Simulation summary

monoclinic Pt5S5O3 (Cm, monoclinic) by HSEsol → calculated smallest direct gap 1.132 eV
C3H7NO2Se (P212121) by r2SCAN+D3(BJ)-ATM → calculated smallest direct gap 4.731 eV
orthorhombic BaSr3O8 (Pmm2, orthorhombic), under +3.38% shear between [001] and [100] by evGW0@r2SCAN → calculated smallest direct gap 5.815 eV, median energy of optical transitions 12.91 eV
vacancy-ordered double perovskite Cs2SnBr6 (Fm-3m, cubic) by r2SCAN+SOC → calculated smallest direct gap 1.726 eV
rhombohedral Hg3S2Se (R3m, rhombohedral), at the lattice parameters of Cd3S2Se by r2SCAN0 → calculated smallest direct gap 0.899 eV
monoclinic LiAgHgSiSe4 (Pc, monoclinic) by HSE06 → calculated smallest direct gap 1.789 eV
triclinic PtSe5SF2 (P1, triclinic) by GW (G₀W₀@r2SCAN) → calculated smallest direct gap 2.043 eV
Pb3S2Te (P63mc) by HSE06 → calculated smallest direct gap 2.162 eV
Ba2AlNbO6 (Fm-3m) by HSE06 → calculated smallest direct gap 4.621 eV
X2-Y2SiO5 (C2/c), +1% biaxial strain in the (001) plane by HSE06 → calculated smallest direct gap 6.444 eV [experiment: unstrained Y2SiO5 (C2/c): optical gap = 6.69 eV (8 K)]
Li2CdSiTe4 (I-42m), -0.75% uniaxial strain along [001] by B3LYP → calculated smallest direct gap 2.427 eV
In3GaAl2Sb6 (C222) by HSE06 → calculated smallest direct gap 0.835 eV
rhombohedral PbBi2ZrO6 (R3, rhombohedral), at the lattice parameters of CaBi2ZrO6 by HSE06 → calculated smallest direct gap 3.477 eV
triclinic HgInBr4 (P-1, triclinic), at the lattice parameters of HgGaBr4 by rev-vdW-DF2 → calculated smallest direct gap 2.192 eV
monoclinic C10H10Br6IN2P (C2/m, monoclinic) by HSE06+D3 → calculated smallest direct gap 1.872 eV
tetragonal BaCu2O2 (I41/amd, tetragonal), biaxial ε∥ = -3%, (110) plane by HSE06 → calculated smallest direct gap 2.355 eV, mean in-plane stress σ∥ (positive = tensile) -3.236 GPa
monoclinic C22F14 (C2/m, monoclinic), P = 8 GPa by HSE06+D3 → calculated smallest direct gap 2.995 eV [experiment: C22F14 (P21/c): optical gap = 1.78 eV (film, spectroscopic ellipsometry)]
rhombohedral Sc2S2Se (R-3m, rhombohedral) by LDA → calculated smallest direct gap 2.061 eV
triclinic As2S3 (P-1, triclinic), uniaxial strain ε = +1.5% along [010] by HSE06+D3 → calculated smallest direct gap 3.105 eV, E(ε) − E(0) 0.367 meV atom⁻¹, σ (uniaxial, tension positive) 0.277 GPa [experiment: unstrained As2S3 (phase not stated): smallest direct gap = 2.9 eV (single crystal, 10 K, strong direct-transition edge, optical absorption)]
RuO4 (C2/c) by HSE06+D3(BJ) → calculated smallest direct gap 3.570 eV
LiCa2AgCl6 (R3), at 1.5 GPa by HSEsol → calculated smallest direct gap 5.197 eV, median energy of optical transitions 10.69 eV
triclinic Fe3AlInSi3 (P-1, triclinic), biaxial ε∥ = +2%, (001) plane by GW (G₀W₀@HSE06) (remark: doubtful: the run may have ended in a false, metastable or unconverged electronic or spin state) → calculated smallest direct gap 1.059 eV
C30H12O4 (P-1), at 6 GPa by DSH → calculated smallest direct gap 2.106 eV [experiment: C30H12O4 (P-1): optical gap = 2.2 eV (film, UV-vis absorption onset)]
tetragonal Pb2Mg2SSe3 (P4mm, tetragonal), biaxial ε∥ = +3%, (110) plane by SG4 → calculated smallest direct gap 0.942 eV
B4 ZnO, biaxial ε∥ = +2.4%, (10-10) plane by r2SCANh → calculated smallest direct gap 1.972 eV [experiment: unstrained ZnO (wurtzite, P63mc): band gap = 3.37 eV]
Li2O (Fm-3m) by PBE0 → calculated smallest direct gap 7.883 eV
orthorhombic Mg2PbSnSe4 (Pmm2, orthorhombic) by GAM → calculated smallest direct gap 1.137 eV
CsBiTe2 (R3m) by B3PW91 → calculated smallest direct gap 2.275 eV
ZrSiC2 (P3m1) by PBEsol → calculated smallest direct gap 0.370 eV
Ta2Se5 (Pmmn) by rVV10 → calculated smallest direct gap 0.843 eV
monoclinic NaLiLuSbS4 (P2/m, monoclinic) by vdW-DF-C09 → calculated smallest direct gap 1.761 eV
trigonal Cs2AgCoCl6 (P-3m1, trigonal), at the lattice parameters of Rb2AgCoCl6 by WC → calculated smallest direct gap 0.863 eV